DFT results

GGA-PBE predicts that ordered In$_{0.5}$Ga$_{0.5}$P$_{0.5}$As$_{0.5}$ (space group Pmn2$_{1}$) has a maximum distance from As to its first-shell neighbors of 2.672 Å.
r2SCAN+rVV10 gives C54 titanium digermanide (space group Fddd) an electronic DOS in a window of about ±0.2 eV centered on the Fermi energy of 0.340 states/eV per atom.
PET-MAD-S 1.6 (machine-learned potential) predicts that Pb$_{3}$ZnTe$_{4}$ (space group Cmmm) has a frequency of the lowest Γ-point optical mode (negative values denote imaginary frequencies) of -58.13 1/cm.
SevenNet-l3i5 (machine-learned potential) gives cobalt arsenide (space group Pnma) (-3% (001) biaxial strain) a total energy per atom referenced to zero strain of 13.72 meV per atom and a ⟨σ$_{∥}$⟩ (tension positive) of -5.395 GPa.
As measured, unstrained NaBr (Fm-3m) has a volume of 26.64 Å³/atom (diffraction). r2SCAN+D3(BJ) gives rock-salt NaBr (space group Fm-3m) (-0.75% biaxial strain in the (111) plane) an atomic volume of 25.4 Å³ per atom.
HSE06@PBE gives a free-standing 2D crystal of SnSSe (strained +3% along both in-plane axes) (remark: doubtful) an ionization potential (IP) of 6.84 eV.
r2SCAN+D3(BJ) gives Rb$_{4}$GaVF$_{12}$ (space group P$\bar{3}$m1) an atomic volume of 16.0 Å³ per atom.
WC predicts that TlI (space group Fm-3m) (+0.5% biaxial strain in the (001) plane) has a total energy per atom referenced to zero strain of 0.388 meV per atom and a ⟨σ$_{∥}$⟩ (tension positive) of 0.294 GPa.
Experimentally, unstrained BaI2 (Pnma) has a volume of 42.18 Å³/atom (diffraction). GGA-PBE gives orthorhombic barium iodide (space group Pnma) (+1.5% (001) biaxial strain) an atomic volume of 45.1 Å³ per atom.
DFT-LDA gives ordered FeS$_{0.25}$Te$_{0.75}$ (space group I4mm) (at a pressure of 6 GPa) an electronic DOS in a window of about ±0.2 eV centered on the Fermi energy of 0.912 states/eV per atom, a spin polarization near the Fermi level of -20.75 % and a largest atomic spin magnetic moment of 1.690 μ_B.
r²SCAN gives ordered PbHf$_{0.5}$Ti$_{0.5}$O$_{3}$ (space group I4mm) a formation energy of -2.71 eV per atom.
PBE+D3(BJ) predicts that ordered In$_{0.625}$Ga$_{0.375}$Se$_{0.625}$S$_{0.375}$ (space group Pm) has a formation energy of -0.53 eV per atom.